With MACE-MPA-0 (machine-learned potential), we obtain for Ba2CaTi3O9 [Cmm2] an energy of formation of -3.23 eV/atom.

With HSE06, we obtain for Mg2AsCl [R3m] a computed smallest direct gap of 0.654 eV.

Calculations on YTaO4 [P2_1] (biaxially strained by -0.5% in the (010) plane) with PBE yield an energy relative to the unstrained cell of 0.563 meV/atom and a mean in-plane stress, positive in tension of -1.250 GPa.

With PBE, we obtain for CdMnO2 [R-3m] (biaxially strained by +2.4% in the (0001) plane) a strain normal to the (0001) plane of -2.460 %.

With LDA, we obtain for rock-salt RbBr [Fm-3m] (at 1 GPa) a mean electron mass of 0.35 m_e.

Calculations on Sn2BiTaO6 [Pmm2] with vdW-DF-C09 yield a mean electron mass of 0.58 m_e.

With PBE+U, we obtain for KCoAsO4 [R-3] a largest spin moment on one atom of 2.730 μB.

Calculations on ordered Ge0.5Si2.5N4 [Pm] with PET-OMat-S+D3(BJ) (machine-learned potential) yield a volume of 10.8 Å³/atom.

With rev-vdW-DF2, we obtain for ordered SnW0.5Mo0.5Se4 [Imm2] (uniaxial [001] strain of +2.4%) a volume of 23.2 Å³/atom.

Calculations on AlYO3 [P3m1] with PET-OMAD-S+D3(BJ) (machine-learned potential) (remark: without LO-TO splitting) yield a top optical phonon of 718 cm-1.

With PBEsol, we obtain for WMoO6 [P21] an energy of formation of -2.09 eV/atom.

Calculations on Ag3In3BiSb [Pm] with PBE yield a volume of 25.4 Å³/atom.

With LDA, we obtain for B1 LiCl a bulk modulus of 39 GPa. Measurements on it find a bulk modulus of 29.8 GPa (rocksalt, 298 K, isothermal, from compiled compressibilities).

Calculations on C40 TiSi2 [P6_222] with PBEsol yield a bulk modulus of 154 GPa. In experiments on TiSi2 (Fddd), the bulk modulus is 148.9 GPa (single crystal, Hill average of Nakamura's measured elastic constants).

Calculations on ordered AlAs0.5Sb0.5 [R3m] with r2SCAN+D3(BJ) (remark: doubtful: it includes the strain energy of another functional's geometry) yield an energy of formation of -0.38 eV/atom.

Calculations on ordered InGa0.5Al0.5O3 [R3] (under 8 GPa pressure) with PBE+D3 yield a mean electron mass of 0.23 m_e.

Calculations on Co2PtNiSi4 [Pm] (at 6 GPa) with GFN1-xTB (tight binding) (remark: doubtful: it relaxed to a cell whose proportions differ from the given one's by over 8%) yield a volume of 12.9 Å³/atom.

Calculations on InScNAs [P3m1] with PBE yield a volume of 20.9 Å³/atom.

With LDA, we obtain for K2TeBr6 [Fm-3m] (under 2 GPa pressure) a lowest optical phonon at the zone centre (negative if imaginary) of -43.35 cm⁻¹.

Calculations on Fe3CoSb8O16 [C222] with r²SCAN yield a net moment of 0.04 μB/atom.

With PET-OMat-S (machine-learned potential), we obtain for ordered Hf0.5Zr0.5O2 [P-4m2] (under 6 GPa pressure) a volume of 11.0 Å³/atom.

Calculations on a two-dimensional crystal of PtS2 with HSE06@PBE yield an ionization energy of 6.97 eV.

Calculations on cubic GeSe with rVV10 yield a volume of 23.6 Å³/atom. In the lab, GeSe (Pnma) shows a volume of 22.57 Å³/atom (diffraction).

With LDA, we obtain for Ti3Si [P4_2/n] a density of states within about 0.4 eV of the Fermi level of 1.210 states/eV per atom.

With PBEsol, we obtain for AuAs3 [P4/mmm] a volume of 19.6 Å³/atom.

With LAK, we obtain for RuNi [R-3m] (biaxially strained by +1% in the (0001) plane) a volume of 12.9 Å³/atom.

Calculations on Fe2Co2PdNi3 [Pmm2] with PET-OMat-S (machine-learned potential) yield a volume of 11.6 Å³/atom.

Calculations on Ti2ZnSn [Pmmm] with PBE (remark: without LO-TO splitting) yield a top optical phonon of 255 cm-1.

Calculations on ordered PbSnSe1.5Te1.5 [Cm] with rVV10 yield a volume of 31.5 Å³/atom.

Calculations on GeSb2Se4 [R-3m] (+3.38% shear strain between [11-20] and [0001]) with LDA (remark: doubtful) yield a density of states within about 0.2 eV of the Fermi level of 0.310 states/eV per atom.

Calculations on HfZr2Ti3N6 [C2/m] (-1% biaxial strain in the (001) plane) with r²SCAN yield a density of states within about 0.4 eV of the Fermi level of 0.414 states/eV per atom, an energy relative to the unstrained cell of 4.194 meV/atom and a mean in-plane stress, positive in tension of -5.952 GPa.

With MACE-MPA-0 (machine-learned potential), we obtain for 19H-SiC [P3m1] (uniaxial [0001] strain of +4.5%) a volume of 11.0 Å³/atom. Measurements on unstrained SiC (P3m1) find a volume of 10.34 Å³/atom (diffraction).